Crystal  Symmetry  Case  measured  Method  Remark  Result
scandium aluminum nitride Sc2AlN3  -  (10-10)-oriented slab, ~8 Å slab cut parallel to the {211} planes of the cubic parent structure  -  r2SCAN+rVV10  -  calculated Eg 1.02 eV
α-strontium  -  -  shear modulus 6.03 GPa (α (A1), 298 K), Young's modulus 15.7 GPa (α (A1), 298 K), C11 14.7 GPa (single crystal, 298 K), C12 9.9 GPa (single crystal, 298 K), C44 9.9 GPa (from measured phonon spectra), Poisson's ratio 0.28 (fcc, polycrystal)  GGA-PBE  -  GH 5.98 GPa; Hill-averaged Young's modulus 15.42 GPa; stiffness matrix element C11 15.35 GPa; stiffness matrix element C12 10.55 GPa; stiffness matrix element C44 10.84 GPa; Voigt-Reuss-Hill Poisson ratio ν_VRH 0.288
barium strontium calcium fluoride BaSrCa4F12  C2/m  -  -  GGA-PBE  -  mean atomic volume 15.5 Å3/atom
(100)-oriented ordered PbS0.5Se0.5 surface  Pmn21  6.4 Å thick film  -  MACE-MPA-0 (machine-learned potential)  -  γ_surf 0.38 J/m2
Pb3CSe  P3m1  2D sheet, 2-layer-thick film  -  rVV10  doubtful  E_vac − EF 3.80 eV
3R-molybdenum ditelluride  -  2D sheet, 1 layer thick  -  rVV10  -  mean nearest-neighbour (NN) spacing 2.763 angstrom; thickness d from the bottommost to the topmost atom 3.652 angstrom; a 3.591 angstrom
WAsBr  P63mc  2D sheet, 1 layer thick  -  PBE0@PBE  -  calculated Eg 2.09 eV
CsRbNa2H4O4  Cm  -  -  PBE+D4  -  electron effective mass m* 0.51 m0